Calculated properties

HISS gives GaCuSeTe [#24] a mean atomic volume of 24.5 Å3/atom.
DFT-LDA gives lithium indium bromide (Li2InBr3) [#115] (under 4 GPa pressure) a mean atomic volume of 22.1 Å3/atom.
r2SCAN+D3(BJ) gives Sb2Te3 [#12] a mean atomic volume of 32.8 Å3/atom. In the lab, Sb2Te3 (R-3m) shows a volume of 31.24 Å³/atom (diffraction).
r2SCAN meta-GGA gives AlGa3SbAs3 [#6] a mean atomic volume of 24.2 Å3/atom.
r2SCAN meta-GGA gives the Lu-Ni-Zn compound LuNiZn4 [#187] a mean atomic volume of 15.3 Å3/atom.
optPBE-vdW predicts that the La-Ti-Ir compound LaTi2Ir2 [#69] has a mean atomic volume of 20.4 Å3/atom.
PET-OMAD-S (machine-learned potential) predicts that the V-Cu compound V5Cu [#65] has a mean atomic volume of 12.7 Å3/atom.
MACE-MPA-0 (machine-learned potential) predicts that BaBe2Sb2 [I4/mmm] has a mean atomic volume of 24.5 Å3/atom.
MACE-MPA-0 (machine-learned potential) predicts that AuLaOS [#67] has a mean atomic volume of 19.3 Å3/atom.
HSE06 hybrid DFT predicts that calcium mercury zinc telluride (Ca2HgZnTe4) [#160] has a mean atomic volume of 37.8 Å3/atom.
SevenNet-l3i5 (machine-learned potential) gives HfZr2N4 [Cm] a mean atomic volume of 13.7 Å3/atom.
DFT (PBEsol) predicts that lanthanum nickel silicide (LaNi2Si2) [#139] has a mean atomic volume of 15.9 Å3/atom.
DFT-LDA gives AsSe2S3F [P1] a mean atomic volume of 20.8 Å3/atom.
r2SCAN meta-GGA gives SrCaMgAsBi [#36] a mean atomic volume of 30.5 Å3/atom.
BLYP predicts that strontium magnesium antimonide (SrMg2Sb2) [#164] has a mean atomic volume of 32.0 Å3/atom. In the lab, it shows a volume of 29.96 Å³/atom (diffraction).
optB88-vdW predicts that zirconium copper antimonide (Zr2CuSb3) [#115] has a mean atomic volume of 22.5 Å3/atom. As measured, Zr2CuSb3 (P-4m2) has a volume of 22.51 Å³/atom (diffraction).